Calculated properties

rhombohedral BiFeO3 (R3c, no. 161) | r2SCAN+U | largest atomic moment 3.89 μB | magnetisation 0.00 T | lead of parallel spins over the best other order -210 meV per magnetic atom [experiment: ordered moment = 3.7 μB (perovskite, for Fe, neutron diffraction); BiFeO3 (rhombohedral, R3c): saturation magnetisation = 0.00616 T (film, weak ferromagnetism, from M-H loop)]
Zn3FeO4 (Cm) | r2SCAN+U | largest atomic moment 3.26 μB | magnetisation 0.00 T | lead of parallel spins over the best other order -77 meV per magnetic atom
SrMn3HfN5 (Cmcm) | r²SCAN | largest atomic moment 3.24 μB | magnetisation 0.00 T | size of the spin polarisation at Fermi level 0.00 % | lead of parallel spins over the best other order -170 meV per magnetic atom
Ba6Ni3Sc2IrO18 (R-3m, no. 166) | r2SCAN+U | largest atomic moment 1.10 μB | magnetisation 0.00 T | lead of parallel spins over the best other order -60 meV per magnetic atom
Cu2FeGaRh2O7 (R3m, no. 160) | r2SCAN+U+rVV10 (remark: the magnetic order is undecided) | largest atomic moment 3.61 μB | magnetisation 0.00 T
NbPd3Te3 (P21/m, no. 11) | r2SCAN+rVV10 (remark: the magnetic order is undecided) | largest atomic moment 0.19 μB | magnetisation 0.00 T | size of the spin polarisation at Fermi level 0.00 % | lead of parallel spins over the best other order -2 meV per magnetic atom
CoMoTeO6 (P21212, no. 18) | r2SCAN+U+rVV10 | largest atomic moment 2.61 μB | magnetisation 0.00 T | lead of parallel spins over the best other order -12 meV per magnetic atom [experiment: ordered moment = 3.13 μB (for Co, 10 K, powder neutron diffraction)]
Bi3Fe2SbO10 (Pnnm, no. 58) | r2SCAN+U+rVV10 | largest atomic moment 4.00 μB | magnetisation 0.00 T | lead of parallel spins over the best other order -15.1 meV per magnetic atom
Au2RuMoO6 (P21/m, no. 11) | r2SCAN+U | largest atomic moment 1.14 μB | magnetisation 0.00 T | lead of parallel spins over the best other order -42 meV per magnetic atom
marcasite CoS2 | r²SCAN | largest atomic moment 1.06 μB | magnetisation 0.27 T | size of the spin polarisation at Fermi level 100 % | lead of parallel spins over the best other order 49 meV per magnetic atom [experiment: CoS2 (Pa-3): saturation moment per atom = 0.31 μB; CoS2 (pyrite type, Pa-3): ordered moment = 0.882 μB (single crystal, for Co, 20 K, unpolarised neutron diffraction)]
BaMnNi3ZnGaGeAs (P4/nmm, no. 129) | r²SCAN | largest atomic moment 3.87 μB | magnetisation 0.00 T | size of the spin polarisation at Fermi level 0.00 % | lead of parallel spins over the best other order -431 meV per magnetic atom
KMnCoGa2P (P4/nmm, no. 129) | r²SCAN | largest atomic moment 3.47 μB | magnetisation 0.00 T | size of the spin polarisation at Fermi level 0.00 % | lead of parallel spins over the best other order -173 meV per magnetic atom